First-principles data

r2SCAN+rVV10 run on Pt₂AgSe₃ in #164 finished: shear modulus = 26 GPa, E = 69 GPa
PBEsol run on WTa₄ in #87, (231) facet finished: work function φ = 4.3 eV
r2SCAN+D4 run on Th₄C₃ in #166 finished: ΔH_f = -0.4 eV atom⁻¹; vs measured: ThC0.75 (alloy, Fm-3m): formation enthalpy = -16.6 kcal/mol, or -0.411 eV/atom (298 K, oxygen bomb calorimetry)
r2SCAN+U run on V₂ZnO₄ in #88 finished: ΔH_f = -2.3 eV atom⁻¹
vdW-DF-cx run on TlNaO₂ in #166 finished: ΔH_f = -1.2 eV atom⁻¹
r2SCAN run on CaV2O6 in C2/m finished: atomic volume = 12 Å3/atom
r2SCAN run on BeLiP in #129 finished: net spin moment = 0.0 μB/atom
r2SCAN run on BeHg₇Cs₁₆I₈Br₂₄ in #8, (010) facet (remark: perhaps lowered by a distortion) finished: surface energy σ = 0.3 J m⁻²
r2SCAN run on orthorhombic IrV finished: shear modulus = 133 GPa, E = 344 GPa
r2SCAN run on β-Al₂Ca₃N₄, (100) facet finished: E_vac − E_VBM = 2.1 eV
HSE06 run on Zn24InGa23O24N24 in Cm finished: calculated band-gap energy (incl. SOC) = 1.76 eV
r2SCAN run on La₃B₆C₂N in #12 finished: net spin moment = 0.0 μB/atom
HSE06 run on zinc telluride in #216 finished: calculated direct gap E_g^dir = 2.24 eV; vs measured: band gap = 2.26 eV (298 K)
an optimally tuned hybrid (PBE-based) run on MoBi₂O₆ in #41 finished: tuned fraction of short-range exact exchange = 19.0 %, spatial spread of the Wannier orbital on which the hybrid functional is tuned = 1.73 Å²
r2SCAN run on Co2NbSn in Fm-3m finished: ΔH_f = -0.1 eV atom⁻¹
HSE06 run on magnesium telluride in #216 finished: ΔH_f = -1.0 eV atom⁻¹; vs measured: MgTe (P63mc): formation enthalpy = -208 kJ/mol (powder, tabulated experimental enthalpy)